rock-salt cesium chloride
functional: LDA+SOC
calculated band gap: 4.52 eV
measured: CsCl (Pm-3m): band gap 8.3 eV

monoclinic InAlO₃ (space group Cm), (010) in-plane biaxial strain of +2%
functional: MACE-MPA-0 (machine-learned potential)
volume: 12.2 Å³ per atom

zinc-blende indium(III) phosphide (space group F4̄3m)
functional: PBEsol
remark: doubtful
static dielectric constant: 15.3
measured: static permittivity 12.35 (300 K)

hexagonal manganese bismuth (space group P6₃/mmc), (0001) in-plane biaxial strain of +2.4%
functional: LDA
magnetic moment: 1.64 μB per atom
measured: unstrained MnBi (low-temperature phase, P63/mmc): saturation moment per atom 1.98 μB

orthorhombic Co₉Ag (space group Amm2)
functional: EAM (force field)
shear modulus (Hill average): 55.83 GPa
Young's modulus (Hill average): 151.3 GPa
Poisson's ratio (Hill average): 0.355
longitudinal speed of sound in a polycrystal: 5.267 km/s
transverse speed of sound in a polycrystal: 2.494 km/s
elastic Debye temperature: 366.9 K

stannous oxide, 2D slab, uniaxial Δa/a_0 = +1%, with a the shortest lattice vector
functional: PBE
electron affinity: 2.31 eV

tetragonal Ba₂AlPSe₆ (space group P4/mmm)
functional: PW91
remark: doubtful: it includes the strain energy of another functional's geometry
formation energy: -0.89 eV per atom

tetragonal PdCd₂ (space group I4/mcm)
functional: PBEsol
lowest optical phonon at the zone centre (negative if imaginary): 61.31 cm⁻¹

tetragonal MgSnO₂ (space group P4mm)
functional: rev-vdW-DF2
volume: 16.5 Å³ per atom

chalcopyrite ZnGeSb2 (space group I-42d)
functional: PBE
volume: 29.6 Å³ per atom

sinoite (disilicon dinitride oxide), under 15 GPa pressure
functional: PBE
volume: 10.6 Å³ per atom
measured: Si2N2O (Cmc21) at ambient pressure: volume 11.70 Å³/atom (diffraction)

Zr5Ge3 (space group P63/mcm), +1% uniaxial strain along [0001]
functional: PBE
density of states within about 0.4 eV of the Fermi level: 0.523 states/eV per atom
uniaxial stress, positive in tension: 2.113 GPa

KLaPdO3 (space group C2/m), +1.6% biaxial strain in the (010) plane, other dimensions held
functional: SevenNet-l3i5 (machine-learned potential)
energy relative to the unstrained cell: 3.621 meV/atom
mean in-plane stress, positive in tension: 2.091 GPa

In4NSb3 (space group P-4m2)
functional: PBEsol
volume: 28.7 Å³ per atom

monoclinic Zr₂NbWC₄ (space group C2/m), -1.2% strain applied along the [100] axis
functional: PBEsol
density of states within about 0.2 eV of the Fermi level: 0.340 states/eV per atom
energy relative to the unstrained cell: 2.390 meV/atom
uniaxial stress, positive in tension: -5.291 GPa

alpha-aluminum oxide (space group R3̄c), ε_biax = -3.6% in the (0001) plane, all other strains zero
functional: LDA
electron effective mass: 0.44 electron masses